First-principles data

trifluoroarsine (space group R3c)
functional: r²SCAN+D4
total magnetic moment per atom: 0.0 μB/atom

K3Mg2F7 (space group I4/mmm)
functional: hybrid DFT (HSE06)
theoretical E_g (direct): 9.20 eV

SmAg5Sb2 (space group P4/nmm)
functional: the Hubbard-I limit (on PBEsol, with multiplets scaled to measurement)
valence state of the f-block ion (Hubbard-I limit): 3
valence-band-to-f charge-transfer energy in the Hubbard-I approximation: 1.1 eV

diiron trisulfide (space group Cmc2₁)
functional: r²SCAN+rVV10
rigidity modulus: 19 GPa
elastic modulus (E): 46 GPa

Cs2NaVF6 (space group R-3m)
functional: r²SCAN+U
remark: the magnetic order is undecided
maximum on-site magnetic moment: 1.55 Bohr magnetons
spontaneous magnetization: 0.14 T
ferromagnetic stabilization energy relative to the lowest competing magnetic order: 0.0 meV per magnetic atom

ZrTi2 (space group P63/mmc)
functional: DFT (PBE)
cell volume per atom: 20 A^3/atom

SiB₂P₂ (space group R3m), no spin
functional: DFT (r2SCAN)
heat of formation: -0.2 eV/atom

Cs₃CuAg₂P₂ (space group C2/m)
functional: DFT (r2SCAN)
total magnetic moment per atom: 0.0 μB/atom